Simulation summary

PBEsol predicts that Ga5AlP3As3 (Pmm2) (-1% uniaxial strain along [001]) has a computed minimum direct band gap of 1.222 eV. PBEsol predicts that Pr$_{2}$CoTiO$_{6}$ (Fm$\bar{3}$m) has a formation energy from the elements of -2.77 eV atom⁻¹. LDA predicts that 4H-silicon carbide has an average volume per atom of 10.1 Å³ per atom. Measurements on SiC (24-layer polytype, R3m) find a volume of 10.37 Å³/atom (diffraction). SevenNet-0 (machine-learned potential) predicts that ZrCoNiSi$_{2}$ (I$\bar{4}$m2) has an elastic modulus C$_{44}$ of 51.58 GPa, a Poisson's ratio (Voigt–Reuss–Hill average) of 0.369, a polycrystalline longitudinal sound velocity of 6.061 km s⁻¹, an isotropic aggregate V$_{S}$ of 2.757 km s⁻¹ and a Θ$_{D}$ (elastic) of 386.5 K. PBE predicts that Bi$_{4}$GaAlSb$_{6}$ (Pm) has a density of states within about 0.4 eV of the Fermi energy of 0.331 states/eV per atom. LDA gives Co4InTl (P-6m2) (at 2 GPa) a net magnetization of 0.61 Bohr magnetons per atom. SevenNet-0+D3(BJ) (machine-learned potential) gives Ga$_{3}$AlAs$_{4}$ (P3m1) (+2.4% strain applied along the [0001] axis) (remark: without LO-TO splitting) a maximum zone-center phonon frequency (no LO-TO splitting) of 305 cm⁻¹. PBE+D3(BJ) gives WMo$_{3}$Te$_{8}$ (Pm) (at a pressure of 8 GPa) an a-axis lattice constant of 6.183 angstrom, a length of lattice vector b of 3.380 angstrom, a length of lattice vector c of 12.56 angstrom, a mass density of 9.494 g/cm3, a mean nearest-neighbour (NN) spacing of 2.688 angstrom and a minimum first-shell distance around W of 2.672 angstrom.